Ta2W2Cu [I4/mmm]; DFT (LDA) (remark: doubtful: it includes the strain energy of another functional's geometry); ΔEf: 0.09 eV per atom
Ni3 Sb1 [P63/mmc, hexagonal]; BEEF-vdW; DOS near EF (about ±0.2 eV): 0.835 states/eV per atom
LaScF6 [Fm-3m]; DFT (r2SCAN) (remark: doubtful); electron effective mass m*: 6.56 m₀
Co1 Fe2 Ge1 [P4/mmm, tetragonal], -0.5% biaxial strain in the (100) plane; PET-OMat-S (machine-learned potential); strain energy Es: 0.266 meV/atom; direction-averaged in-plane stress σip (positive for tension): -0.719 GPa
Hf2 S2 Se4 Ti1 [P3m1, trigonal], -1.5% biaxial strain in the (0001) plane; r²SCAN+D3(BJ); lattice parameter a: 3.591 angstrom; lattice parameter c: 18.25 angstrom; ρ: 6.394 g/cm3; mean NN distance: 2.575 angstrom; shortest S–neighbor distance in the first coordination shell: 2.532 angstrom; largest S–ligand distance in the first coordination shell: 2.532 angstrom
B1 Nb1 Ru1 [P-62m, hexagonal]; DFT (PBEsol); ρ: 9.414 g/cm3; mean NN distance: 2.345 angstrom; lattice parameter a: 6.242 angstrom; lattice parameter c: 3.212 angstrom; ⟨dNN⟩ (Ru site, 12-fold coordination): 2.577 angstrom
C1 Si6 Sn1 [Pm, monoclinic], -0.75% biaxial strain in the (100) plane; DFT (r2SCAN) (remark: doubtful); lowest Γ-point phonon frequency excluding acoustic modes (imaginary reported as negative): 12.26 cm^-1
Bi4 Se1 Te5 [R-3m, rhombohedral], +1.6% uniaxial strain along [1-100]; DFT (LDA); atomic volume: 32.3 Å³ per atom
In1 N2 Y1 [P3m1, trigonal]; PET-OMat-S (machine-learned potential); atomic volume: 17.2 Å³ per atom
As2 P2 Si1 Sn1 Zn2 [P1, triclinic]; PBEsol+U (remark: doubtful: it includes the strain energy of another functional's geometry); alloy formation enthalpy from the I-4 parent compounds Zn2SnSiAs4 and Zn2SnSiP4: 2.782 meV/atom
Al1 Fe1 Hf1 Ir1 [F-43m, cubic]; DFT (PBEsol); B0: 217 GPa
Ge1 O3 Zn1 [Amm2, orthorhombic], +2.4% uniaxial strain along [010], other dimensions held; DFT (r2SCAN); strain energy Es: 6.434 meV/atom; longitudinal stress in uniaxial tension (+) or compression (−): 5.992 GPa
CdI2-type SiS2 [P-3m1, trigonal], +1.5% uniaxial strain along [11-20]; PET-OMAD-S+D3(BJ) (machine-learned potential) (remark: without LO-TO splitting); maximum zone-center phonon frequency (no LO-TO splitting): 573 cm^-1 [experiment: unstrained SiS2 (bulk chain structure of edge-sharing tetrahedra, Ibam): highest zone-centre phonon = 630 cm⁻¹ (Raman)]
As2 Sr3 [P-3m1, trigonal]; DFT (PBEsol); electron effective mass m*: 0.42 m₀
Nb2 Ta1 W3 [Amm2, orthorhombic]; DFT (r2SCAN); atomic volume: 16.8 Å³ per atom
wurtzite CdO, +1.5% biaxial strain in the (10-10) plane; DFT (PBEsol) (remark: without LO-TO splitting); maximum zone-center phonon frequency (no LO-TO splitting): 439 cm^-1 [experiment: unstrained CdO (rocksalt, Fm-3m): highest zone-centre phonon = 262 cm⁻¹ (infrared measurements)]